{"compound": "beta-AgI", "expt.": "band gap = 2.8 eV (wurtzite, 300 K)", "method": "HSEsol", "calculated E_gap [eV]": 2.38}
{"compound": "monoclinic NaSbS2", "space_group": "C2/c", "system": "on the r2SCAN structure", "expt.": "band gap = 1.73 eV (monoclinic, powder, 300 K, UV-Vis diffuse reflectance)", "method": "G0W0 from HSE06", "calculated E_gap [eV]": 2.14}
{"compound": "willemite-type Zn2GeO4", "method": "revTPSS", "ΔEf [eV/atom]": -1.50}
{"compound": "L12 Cu3Au", "space_group": "Pm-3m", "expt.": "C11 = 190.7 GPa (single crystal), C12 = 138.3 GPa (fcc, single crystal, ordered); Cu3Au (fcc, Fm-3m): Young's modulus = 114.74 GPa (polycrystal)", "method": "optB86b-vdW", "aggregate shear modulus [GPa]": 48.8, "isotropic Young's modulus [GPa]": 132, "Poisson coefficient ν in the isotropic approximation": 0.356, "C11 [GPa]": 191, "C12 [GPa]": 134, "C13 [GPa]": 134}
{"compound": "B2 RhGa", "space_group": "Pm-3m", "expt.": "a = 3.01 Å (CsCl type)", "method": "BLYP", "a-axis lattice constant [Å]": 3.095}
{"compound": "CaTaO2N", "space_group": "Pmc2_1", "method": "PBE", "ΔEf [eV/atom]": -2.39}
{"compound": "thortveitite-type Mn2P2O7", "method": "HSEsol", "calculated direct band gap [eV]": 5.28}
{"compound": "spinel Na2WO4", "expt.": "formation enthalpy = -1547 kJ/mol, or -2.291 eV/atom (cubic, 298 K)", "method": "vdW-DF-cx", "ΔEf [eV/atom]": -2.21}
{"compound": "C14 ScMn2", "space_group": "P63/mmc", "method": "r2SCAN+rVV10", "m_spin(Mn) [μ_B]": 3.31}
{"compound": "vacancy-ordered double perovskite Rb2SnBr6", "space_group": "Fm-3m", "system": "on the r2SCAN+rVV10 structure", "method": "r2SCANh", "calculated E_gap [eV]": 2.21}
{"compound": "Cs2HgCl4", "space_group": "Pnma", "method": "r2SCAN+rVV10", "ΔEf [eV/atom]": -1.73}
{"compound": "CuFeSe2", "space_group": "P-42m", "method": "vdW-DF-cx", "ΔEf [eV/atom]": -0.23}
{"compound": "Bi2Hg3S2Cl8", "space_group": "C2/m", "expt.": "volume = 26.40 Å³/atom (293 K, diffraction)", "method": "r2SCAN+D3", "volume per atom [Å³/atom]": 26.7}
{"compound": "CsBiGeS4", "space_group": "P2_1/c", "system": "on the r2SCAN+rVV10 structure", "expt.": "CsBiGeS4 (monoclinic): band gap = 2.28 eV", "method": "B3LYP", "calculated E_gap [eV]": 2.98}
{"compound": "Rb4Ge(P2Se6)2", "space_group": "Pca2_1", "expt.": "volume = 30.18 Å³/atom (293 K, diffraction)", "method": "r2SCAN", "volume per atom [Å³/atom]": 31.6}
{"compound": "NaCl-type CeS", "expt.": "ordered moment = 0.57 μB (for Ce)", "method": "revTPSS", "m_spin(Ce) [μ_B]": 0.00}
{"compound": "monoclinic HfO2", "expt.": "volume = 11.53 Å³/atom (diffraction)", "method": "BEEF-vdW", "volume per atom [Å³/atom]": 11.9}
{"compound": "Cd2SnO4", "space_group": "Pbam", "system": "on the r2SCAN structure", "method": "r2SCAN0", "calculated direct band gap [eV]": 3.17}
{"compound": "zircon-type TmPO4", "method": "PBEsol, harmonic, on the crystal relaxed again in that", "highest Γ-point phonon frequency including LO-TO splitting [cm-1]": 1169}
{"compound": "CaMgSi", "space_group": "Pnma", "expt.": "volume = 22.68 Å³/atom (100 K, diffraction)", "method": "vdW-DF2", "volume per atom [Å³/atom]": 23.5}
{"compound": "hexagonal LaBr3", "space_group": "P6_3/m", "expt.": "formation enthalpy = -907.09 kJ/mol (298 K)", "method": "PET-OMATPES (a learned potential that was trained on r2SCAN), at its own relaxed structure and not DFT's", "ΔEf [eV/atom]": -2.31}
{"compound": "BaV6O11", "space_group": "P63/mmc", "method": "rev-vdW-DF2", "magnetic moment per atom [μ_B/atom]": 0.07}
{"compound": "rhombohedral B4C", "system": "on the r2SCAN structure", "expt.": "band gap = 2.1 eV (rhombohedral, 298 K, listed as direct)", "method": "CAM-B3LYP", "calculated direct band gap [eV]": 5.52}
{"compound": "rock-salt RbI", "space_group": "Fm-3m", "expt.": "formation enthalpy = -328 kJ/mol, or -1.7 eV/atom (298 K)", "method": "optB86b-vdW", "ΔEf [eV/atom]": -1.55}
{"compound": "rocksalt CaSe", "method": "PBE", "C33 [GPa]": 105, "C44 [GPa]": 26.9, "C66 [GPa]": 26.9}
{"compound": "blythite (Mn5Si3O12)", "method": "BLYP", "ΔEf [eV/atom]": -2.09}
{"compound": "CuHg(SeO3)2", "space_group": "P2_1/c", "method": "B3LYP", "remark": "it relaxed far from the starting structure", "calculated direct band gap [eV]": 3.86}
{"compound": "AlTi4N3", "space_group": "P63/mmc", "expt.": "bulk modulus = 185 GPa (sound velocities)", "method": "revPBE+D3", "compression modulus [GPa]": 220}
{"compound": "Sr2CuO2Cl2", "space_group": "I4/mmm", "expt.": "ordered moment = 0.34 μB (K2NiF4 type, single crystal, for Cu, 10 K, neutron diffraction)", "method": "HSEsol", "m_spin(Cu) [μ_B]": 0.66}
{"compound": "GdFeO3", "space_group": "Pnma", "method": "revPBE+D3", "remark": "the highest of several in any direction", "LO(Γ) frequency [cm-1]": 555}
{"compound": "Pb5Ge3O11", "space_group": "P3", "expt.": "bulk modulus = 39.44 GPa (trigonal, single crystal, 298 K, Hill average of single-crystal constants, adiabatic, resonance)", "method": "revPBE", "compression modulus [GPa]": 24}
{"compound": "Ag2MoI4O14", "space_group": "C2/c", "method": "vdW-DF2", "ΔEf [eV/atom]": -0.73}